DFT results

Task: estimate the r2SCAN result for K₂CdSi in Cmcm.
Answer: calculated E_g^dir 0.520 eV

Q: What does r²SCAN+D3(BJ) give for PO2 in Im-3?
A: The calculated density is 2.443 g/cm^3, the average nearest-neighbor distance ⟨d_NN⟩ is 1.451 Å, the lattice constant a is 8.008 Å and the average distance from the P site to its 2 nearest neighbors is 1.451 Å.
In experiments on P2O4 (phase not stated), the density is 2.54 g/cm³ (molecular formula P4O8).

Q: What does PBEsol give for Ni₂Pd₄Cu₃Sn₃ in P3m1 (external pressure of 2 GPa)?
A: The cell volume per atom is 14.3 Å^3/atom.

Task: estimate the PBEsol result for rock-salt GaN (+1.5% isotropic strain within the (110) plane).
Answer: cell volume per atom 9.6 Å^3/atom
When unstrained GaN (P63mc) is measured, the volume is 11.52 Å³/atom (diffraction).

Q: What does PBEsol give for InS in I4/mmm (external pressure of 0.5 GPa)?
A: The density of electronic states g(E) within roughly 0.2 eV on either side of the Fermi level is 0.060 states/eV per atom.

Task: estimate the PBEsol result for Sr₃Sc₂O₆ in I4/mmm.
Answer: electron effective mass 1.30 m_0

Task: estimate the MACE-MPA-0+D3(BJ) (machine-learned potential) result for As₄SeO₇ in P1̄.
Answer: modulus of rigidity (Hill average) 10.20 GPa, Hill-averaged Young's modulus 26.70 GPa and Hill-averaged Poisson ratio 0.308

Task: estimate the r2SCAN result for BaAuPdGe₂ in I4̄m2.
Answer: calculated electronic band gap 0.00 eV

Task: estimate the r2SCAN result for Nb₁₅In in Pm3̄m (+1.5% [001]/[110] shear strain).
Answer: average nearest-neighbor distance ⟨d_NN⟩ 2.823 Å, shortest In–neighbor distance in the first coordination shell 2.934 Å and maximum first-shell In–neighbour separation r_max 3.314 Å

Task: estimate the optPBE-vdW result for ZrPtSi in Pnma (+2.4% uniaxial strain parallel to [100]).
Answer: ΔE vs. the undeformed cell 5.612 meV atom⁻¹ and applied uniaxial stress (σ > 0 for tension) 4.391 GPa

Q: What does BEEF-vdW give for LaPtSbO6 in P312?
A: The cell volume per atom is 14.4 Å^3/atom.

Q: What does r2SCAN give for MnFe3Pt12 in Im-3m (remark: not the ground state)?
A: The density of electronic states g(E) within roughly 0.4 eV on either side of the Fermi level is 0.678 states/eV per atom, the spin polarisation near the Fermi level is -11.70 %, the modulus of rigidity (Hill average) is 94.20 GPa, the Hill-averaged Young's modulus is 250.3 GPa, the C11 is 331.6 GPa and the C12 is 198.8 GPa.

Task: estimate the SOGGA result for ilmenite-type ZnSiO₃ (+3.6% uniaxial strain parallel to [0001]).
Answer: cell volume per atom 9.2 Å^3/atom
Experimentally, unstrained ZnSiO3 (C2/c) has a volume of 11.05 Å³/atom (diffraction).

Q: What does r²SCAN-L give for Cd₃SnSeTe₃ in R3m?
A: The density of electronic states g(E) within roughly 0.2 eV on either side of the Fermi level is 0.155 states/eV per atom.

Q: What does HSE06 give for AlSb in Cmcm?
A: The density of electronic states g(E) within roughly 0.2 eV on either side of the Fermi level is 0.288 states/eV per atom and the Fermi-surface average of v_F is 8.877 10⁵ m/s.

Task: estimate the PBEsol result for Zr₃HfO₈ in Pmm2 (remark: doubtful).
Answer: hole effective mass m_h* harmonically averaged over directions 1.726 m_0

Q: What does PET-OMat-S (machine-learned potential) give for Ag₃Cu₅ in P2/m (+3% isotropic strain within the (001) plane)?
A: The ΔE vs. the undeformed cell is 4.097 meV atom⁻¹ and the average in-plane stress (tensile positive) is 1.377 GPa.

Task: estimate the r2SCAN result for pyrite-type SiO2 in Pa-3.
Answer: ΔH_f -2.52 eV per atom
Experiment gives SiO2 (α-quartz) a formation enthalpy of -910.7 kJ/mol, or -3.146 eV/atom (298 K, assessed for consistency with phase equilibria).

Task: estimate the PET-OMAD-S (machine-learned potential) result for MgCu2GeSe4 in I-4.
Answer: ΔH_f -0.46 eV per atom

Q: What does revPBE0 give for SrPb5Te6 in C2/m (-3% biaxial strain in the (001) plane)?
A: The calculated electronic band gap is 1.97 eV.

Q: What does rev-vdW-DF2 give for C₂HgN₂Te₂ in C2/m?
A: The min. optical phonon freq. at Γ (imag. as negative) is -35.01 cm-1.

Q: What does r2SCAN give for Al4PAsSb2 in Cm (+3% uniaxial strain along [001])?
A: The electron effective mass is 0.33 m_0.

Task: estimate the mTASK result for C₂Cl₄N₃P in Cmcm.
Answer: hole effective mass m_h* harmonically averaged over directions 2.207 m_0

Q: What does vdW-DF2 give for Sr₃CaO in Pm3̄m?
A: The Hill-averaged Poisson ratio is 0.312.

Task: estimate the PBEsol result for WIrNi₄ in F4̄3m (-1% isotropic strain within the (001) plane).
Answer: cell volume per atom 11.4 Å^3/atom

Task: estimate the PBEsol result for Y₅CN₄ in I4/m.
Answer: cell volume per atom 14.6 Å^3/atom

Task: estimate the G0W0+BSE result for Pb₂SnTiO₆ in P4/mmm.
Answer: median energy of optical transitions 6.434 eV

Q: What does LDA give for Sb₂AlPAs₂ in P3m1 (external pressure of 3 GPa)?
A: The density of electronic states g(E) within roughly 0.4 eV on either side of the Fermi level is 0.246 states/eV per atom.

Task: estimate the PET-MAD-S 1.6+D3(BJ) (machine-learned potential) result for AuCl3 in P21/c (-1.5% uniaxial strain along [100]).
Answer: ΔE vs. the undeformed cell 0.492 meV atom⁻¹ and applied uniaxial stress (σ > 0 for tension) -0.450 GPa

Q: What does r2SCAN give for MnPtPd₂ in P4/mmm?
A: The cell volume per atom is 14.9 Å^3/atom.

Q: What does HSE06 give for MgHg2Pb2Te5 in Imm2?
A: The calculated density is 6.200 g/cm^3, the average nearest-neighbor distance ⟨d_NN⟩ is 2.924 Å, the lattice constant a is 4.731 Å, the lattice parameter b is 4.735 Å, the c-axis lattice parameter is 35.34 Å and the average distance from the Pb site to its 4 nearest neighbors is 3.132 Å.

Q: What does PET-OMat-S (machine-learned potential) give for BaMg₂Ag₃ in P4/mmm?
A: The ΔH_f is -0.18 eV per atom.